compound & symmetry & method & volume [Å³/atom] & expt. \\
\hline
ZnSe & R3m & hybrid DFT (HSE06) & 23.2 & ZnSe (F-43m): volume 22.55 Å³/atom (diffraction) \\